First-principles data

crystal & symmetry & case & observed & functional & remark & result \\
\hline
KFe2As2(101) & I4/mmm, no. 139 & film 7.1 angstroms in thickness & - & AM05 & - & density of states N(E) averaged over approximately E_F ± 0.2 eV 0.834 states/eV per atom; spin polarisation of the electronic states near the Fermi level -58.93 %; maximum spin magnetic moment on a single atom 2.281 μB \\
LuZr(010) & Cm, no. 8 & film 6.6 angstroms in thickness & - & PET-OMat-S (machine-learned potential) & - & specific surface energy 1.22 J m-2 \\
lutetium(11-20) & P63/mmc, no. 194 & film 6.9 angstroms in thickness & - & DFT (r2SCAN) & - & density of states N(E) averaged over approximately E_F ± 0.2 eV 1.744 states/eV per atom \\
vacancy-ordered double perovskite cesium hexachlorostannate(111) & - & film 18.6 angstroms in thickness & bulk Cs2SnCl6 (vacancy-ordered double perovskite, Fm-3m): band gap = 3.9 eV & revTPSS & - & calculated E_gap 3.09 eV \\
ZrTe2 & P-3m1 & sheet, 1 layer & - & DFT (LDA) & - & WF 5.09 eV \\
MgZn3O4 & I-42m, no. 121 & In substitutional on Zn (site 2 of 2), on 1 of 12 sublattice sites & - & SevenNet-l3i5+D3(BJ) (machine-learned potential) & - & substitutional energy 0.59 eV \\
HfTeS2 & - & Bi substitutional on Te in a sheet, 25% Bi substitution & - & DFT-PBE & - & vertical distance between the top and bottom atoms 6.965 angstrom; average nearest-neighbor distance at the 4-coordinate dopant site 2.971 angstrom; per-atom area change ΔA/A_0 -1.759 % \\
PdCd3(111) & Pm-3m, no. 221 & film 4.8 angstroms in thickness & - & DFT-PBEsol & - & WF 4.31 eV \\
alpha-Ta2C & P-3m1 & P substituting for C, 1 in 9 & - & rSCAN & doubtful: it includes the strain energy of another functional's geometry & substitutional energy 2.00 eV \\
karrooite (magnesium dititanate) & - & (001) face, film 15.2 angstroms in thickness & - & DFT-PBEsol & doubtful: it includes the strain energy of another functional's geometry & specific surface energy 1.31 J m-2 \\
molybdenum mononitride & - & thin (11-20)-oriented layer, slab thickness of about 7 Å & - & DFT-PBE & - & lattice parameter a 2.852 angstrom; lattice parameter b 4.977 angstrom; mean nearest-neighbour distance 2.122 angstrom; vertical distance between the top and bottom atoms 5.613 angstrom \\
MoReS2Te2 & Imm2, no. 44 & neutral Te interstitial, 24-atom simulation cell & - & TPSS & - & density of states N(E) averaged over approximately E_F ± 0.4 eV 0.330 states/eV per atom \\
SnGe7 & I-42m & Al substituting for Sn, 1 in 4 & - & DFT (LDA) & - & calculated HOMO-LUMO gap 0.000 eV \\
HfPtSe4 & C2/m & sheet, 2 layers & - & PBE+D3(BJ) & - & EA 4.75 eV \\
IrNi2Au(110) & Pmmm, no. 47 & film 8.7 angstroms in thickness & - & DFT-PBE & - & WF 5.22 eV \\
MoPb2(0001) & P6422, no. 181 & film 7.6 angstroms in thickness & - & hybrid DFT (HSE06) & - & calculated E_gap 0.00 eV \\
NbGeCSi(11-20) & P3m1, no. 156 & film 5.5 angstroms in thickness & - & PW91 & doubtful & density of states N(E) averaged over approximately E_F ± 0.2 eV 0.348 states/eV per atom \\
2H-silver(10-10) & - & film 4.9 angstroms in thickness & - & WC & doubtful & density of states N(E) averaged over approximately E_F ± 0.2 eV 0.256 states/eV per atom \\
epsilon-dititanium nitride(100) & - & film 12.4 angstroms in thickness & - & PET-MAD-S 1.6 (machine-learned potential) & - & specific surface energy 2.97 J m-2 \\
Ti2Mo2C3 & R3m & neutral Ti vacancy (site 2 of 2), 28-atom cell & - & LAK & - & density of states N(E) averaged over approximately E_F ± 0.4 eV 0.424 states/eV per atom \\
Cu2PtWO6 & R-3, no. 148 & neutral missing W atom, 40-atom simulation cell & - & DFT-PBEsol & - & mean radial displacement of the defect's first coordination shell (positive outward) 0.016 angstrom; maximum host-atom displacement 1.240 angstrom \\
WAl12 & Im-3, no. 204 & neutral B interstitial, 26-atom simulation cell & - & DFT-PBE & - & density of states N(E) averaged over approximately E_F ± 0.4 eV 0.296 states/eV per atom \\
4H-cadmium iodide & - & Se substitutional on I (site 1 of 2), on 1 of 16 sublattice sites & - & PBE+D3 & doubtful: it includes the strain energy of another functional's geometry & substitutional energy 1.95 eV \\
L12 Pd3Fe(111) & - & film 4.4 angstroms in thickness & - & DFT-PBE & - & WF 4.96 eV \\
Ta2O5 & Pbam & W substituting for Ta, 1 in 8 & Ta2O5 (phase not stated): band gap = 4.0 eV (n-type) & DFT (r2SCAN) & - & calculated widest gap in the density of states around E_F 3.014 eV; calculated HOMO-LUMO gap 0.000 eV \\
diamond cubic silicon(110) & Fd-3m, no. 227 & H-terminated 9.6 Å slab & - & rSCAN & - & EA 3.61 eV \\
Cu2PBr & R3m & (11-20) surface, 3.6 Å film & - & DFT-PBE & - & specific surface energy 0.21 J m-2 \\
Al3PAs2 & I-4m2 & (100) surface, 9.9 Å film & - & DFT (LDA) & - & EA 4.85 eV \\
Cs4Au6S5 & P31m & neutral Au vacancy, 30-atom cell, from the pure elements & - & PET-OMat-S (machine-learned potential) & - & formation energy E_f 0.99 eV \\
alpha-Bi2Pd & C2/m, no. 12 & - & volume = 24.95 Å³/atom (diffraction) & DFT-PBE & - & V/N 26.2 Å³/atom \\
TaMoCN & P3m1, no. 156 & - & - & PET-OMat-S (machine-learned potential) & - & formation energy -0.43 eV atom⁻¹ \\
CdZnO2 & P4/mmm & (110) surface, 4.5 Å film & - & PW91 & doubtful: so small a gap may close between the k-points & calculated E_gap 0.05 eV \\